Computed values

At the HSE level, cubic SnMgLiNa [#216] shows a calculated E<sub>g</sub>^dir of 1.33 eV and a calculated fundamental gap including spin–orbit effects of 0.00 eV.

According to r²SCAN, monoclinic Sn<sub>4</sub>Rh<sub>2</sub>Y<sub>3</sub> [#12] has an orbital-resolved DOS at E<sub>F</sub> for Y 4d (eV⁻¹ per Y atom) of 0.77, an orbital-resolved DOS at E<sub>F</sub> for Rh 4d (eV⁻¹ per Rh atom) of 0.57, an orbital-resolved DOS at E<sub>F</sub> for Sn 5s (eV⁻¹ per Sn atom) of 0.023 and an orbital-resolved DOS at E<sub>F</sub> for Sn 5p (eV⁻¹ per Sn atom) of 0.28.

At the r²SCAN level, tetragonal AgY<sub>5</sub>Si<sub>2</sub> [#140] shows a bare conduction-electron plasma energy E<sub>p</sub> of 1.92 eV, a lowest bare plasma energy over all polarisations of 1.73 eV, a lowest plasmon energy ħω_pl of 13.44 eV, a Q<sub>LSP</sub> (−ε′/ε″) at 633 nm of 0.27, a solar energy absorption of an opaque layer of 45 % and a T<sub>lum</sub> (film thickness 10 nm) of 40 %.

According to r2SCAN+U+rVV10, tetragonal VCs<sub>2</sub>IBr<sub>5</sub> [#107] has a Cs 5p PDOS per atom integrated over occupied states of 6.0, an occupied Cs 5p band centre relative to the VBM of -7.03 eV, a V 3d PDOS per atom integrated over occupied states of 3.4, an occupied V 3d band centre relative to the VBM of -2.66 eV, an I 5p PDOS per atom integrated over occupied states of 5.4 and an occupied I 5p band centre relative to the VBM of -1.17 eV.

At the r²SCAN level, K4Ru2OF10 [I4/mmm] shows a F 2p PDOS per atom integrated over occupied states of 5.6 and an occupied F 2p band centre relative to the VBM of -4.19 eV.

At the r²SCAN level, Ru2MnAl [P4/mmm] shows an atomic volume of 13.2 Å³ per atom.

At the r2SCAN+rVV10 level, monoclinic KLi<sub>2</sub>O<sub>3</sub>H<sub>3</sub> [#11] shows a zz component of the K electric-field-gradient tensor in its principal axis system of 0.70 ×10²¹ V/m², an asymmetry parameter of the electric field gradient at K of 0.56, an absolute value of the nuclear quadrupole coupling constant of potassium of 1.02 MHz, a max. NQR freq. (K) of 0.534 MHz, a zz component of the Li electric-field-gradient tensor in its principal axis system of 0.103 ×10²¹ V/m² and an asymmetry parameter of the electric field gradient at Li of 0.94.

At the r2SCAN+U level, cubic Pu<sub>3</sub>PbTl<sub>4</sub>O<sub>12</sub> [#229] shows a calculated fundamental gap including spin–orbit effects of 1.05 eV.

According to r2SCAN+rVV10, trigonal Ac<sub>2</sub>GeCl<sub>2</sub> [#164] has a formation energy per atom of -2.02 eV atom⁻¹.

According to r²SCAN, tetragonal Al<sub>4</sub>Pd<sub>3</sub>La<sub>2</sub>Ge [#115] has a real dielectric function ε<sub>1</sub>(633 nm) of -3.6 and an imaginary part of the dielectric function at 633 nm of 19.

At the r²SCAN level, tetragonal GaPt<sub>4</sub>Mg<sub>3</sub> [#139] shows a CIELAB lightness L* of 79, a color coordinate a* of 2, a b* value of 2 and a CIELAB chroma C* of 3.

At the r²SCAN level, Y6RhO12 [R-3] shows a zz component of the Y electric-field-gradient tensor in its principal axis system of -13.2 ×10²¹ V/m², an asymmetry parameter of the electric field gradient at Y of 0.36, a zz component of the Rh electric-field-gradient tensor in its principal axis system of 1.94 ×10²¹ V/m² and an asymmetry parameter of the electric field gradient at Rh of 0.03.

At the r²SCAN level, triclinic C<sub>10</sub>H<sub>9</sub>N<sub>3</sub>O<sub>3</sub> [#2] shows a band gap E<sub>g</sub> neglecting spin-orbit coupling (r2SCAN) of 3.28 eV.

At the r2SCAN+rVV10 level, monoclinic ZrYTe<sub>4</sub> [#10] shows a calculated fundamental gap including spin–orbit effects of 0.00 eV.

According to r2SCAN+rVV10, trigonal Ca<sub>2</sub>RaAs<sub>2</sub> [#164] has a zz component of the As electric-field-gradient tensor in its principal axis system of 1.48 ×10²¹ V/m², an asymmetry parameter of the electric field gradient at As of 0.00, an absolute value of the nuclear quadrupole coupling constant of arsenic of 11.1 MHz and a max. NQR freq. (As) of 5.55 MHz.

According to r²SCAN, triclinic Ir<sub>2</sub>Ni<sub>5</sub>Mo<sub>2</sub> [#2] has a formation energy per atom of -0.07 eV atom⁻¹.

According to r2SCAN+rVV10, Pt2CrSe6 [C2/m] has a saturation magnetization of 0.16 T and a spin polarisation P(E<sub>F</sub>) of 28 %.

According to r2SCAN+rVV10, orthorhombic CsGaCl<sub>4</sub> (caesium tetrachlorogallate) [#62] has a calculated E<sub>g</sub>^dir of 5.23 eV.

At the r²SCAN level, crocoite (lead(II) chromate) shows a linear pressure coefficient of E<sub>g</sub> of -63.0 meV/GPa, a calculated dE_g/d ln V of 2.98 eV, a calculated volume deformation potential of the minimum direct band gap of 3.10 eV and a B of 47.3 GPa. Experimentally, PbCrO4 (P21/c) has a pressure slope of the gap of -46 meV/GPa (by optical absorption, on a natural single crystal) and a bulk modulus of 57 GPa (powder, 295 K, X-ray diffraction in a diamond cell).

According to r²SCAN, rhombohedral AgPd<sub>3</sub>K<sub>2</sub> [#166] has a K 3p PDOS per atom integrated over occupied states of 6.0, a centre of gravity of the occupied K 3p states with respect to the Fermi energy of -14.06 eV, a Pd 4d PDOS per atom integrated over occupied states of 9.5, a centre of gravity of the occupied Pd 4d states with respect to the Fermi energy of -1.70 eV, an Ag 4d PDOS per atom integrated over occupied states of 9.9 and a centre of gravity of the occupied Ag 4d states with respect to the Fermi energy of -4.18 eV.

According to r²SCAN, tetragonal PtRu<sub>2</sub>Nb [#123] has an atomic volume of 14.8 Å³ per atom.

According to r²SCAN, tetragonal AlInAu<sub>2</sub>Ag<sub>2</sub>Li<sub>2</sub> [#115] has a mean atoms-in-molecules (AIM) basin volume for Li of 3.4 Å^3, a mean atoms-in-molecules (AIM) basin volume for Ag of 21.2 Å^3, a mean atoms-in-molecules (AIM) basin volume for Au of 27.3 Å^3, a mean atoms-in-molecules (AIM) basin volume for In of 19.5 Å^3 and a mean atoms-in-molecules (AIM) basin volume for Al of 8.2 Å^3.

According to r²SCAN, tetragonal Sn<sub>3</sub>ZnNi<sub>4</sub>La<sub>2</sub> [#115] has a Ni–Sn nearest-neighbor distance of 2.52 Å, a Ni–Zn nearest-neighbor distance of 2.52 Å and a La–Ni nearest-neighbor distance of 3.30 Å.

According to HSE, monoclinic IrCoV<sub>2</sub>Ge<sub>2</sub> [#6] has a calculated E<sub>g</sub>^dir of 1.36 eV, a calculated fundamental gap including spin–orbit effects of 1.31 eV and a calculated lowest direct bandgap including spin-orbit interaction of 1.31 eV.